Calculated properties

Sc8Ru6CoRh (No. 65) (uniaxial strain ε = +1.5% along [010]) was studied in PET-OMAD-S (machine-learned potential), where its volume equals 15.8 A^3/atom.
V3Nb2Al (No. 123) was studied in PET-OMat-S (machine-learned potential), where its volume equals 15.6 A^3/atom.
Within GGA-PBEsol, GdNdO2 (No. 166) is found to have a volume of 14.6 A^3/atom.
MgAl2Se4 (No. 121) was studied in HSE06 hybrid DFT, where its volume equals 25.3 A^3/atom.
orthorhombic CaZrO3 (uniaxial strain ε = -1.6% along [010]) was studied in r2SCAN meta-GGA, where its volume equals 12.8 A^3/atom. When unstrained CaZrO3 (Pnma) is measured, the volume is 12.87 Å³/atom (diffraction).
C3Te8 (No. 2) (pressurized to 1 GPa) was studied in HSE06+D3, where its volume equals 28.1 A^3/atom.
Within GGA-PBEsol, Lu2Zr2S7 (No. 227) is found to have a volume of 22.3 A^3/atom.
Sc2ZrTaN4 (No. 10) (uniaxial strain ε = +0.75% along [001]) was studied in r2SCAN meta-GGA, where its volume equals 11.3 A^3/atom.
Within GGA-PBEsol, CeCuPb (No. 194) is found to have a volume of 23.0 A^3/atom.
Within DFT-LDA, Fe3Pt (No. 123) is found to have a volume of 12.0 A^3/atom. Measurements on Fe3Pt (Pm-3m) find a volume of 12.97 Å³/atom (diffraction).
Cu5Co7 (P3m1) was studied in EAM (force field), where its volume equals 11.5 A^3/atom.
Within GGA-PBEsol, AuCu2InSn4 (P-3m1) is found to have a volume of 21.6 A^3/atom.
rutile-type SiO2 was studied in HSE06 hybrid DFT, where its volume equals 7.7 A^3/atom. In the lab, it shows a volume of 7.75 Å³/atom (diffraction).
Within HISS, LuPdAl (No. 62) (uniaxial strain ε = -1.5% along [001]) is found to have a volume of 19.0 A^3/atom.
Within BLYP, Hf7AlN2 (Fm-3m) is found to have a volume of 18.4 A^3/atom.
Within rev-vdW-DF2, PdHF6 (No. 12) (biaxially strained by +1.5% in the (001) plane) is found to have a volume of 12.3 A^3/atom.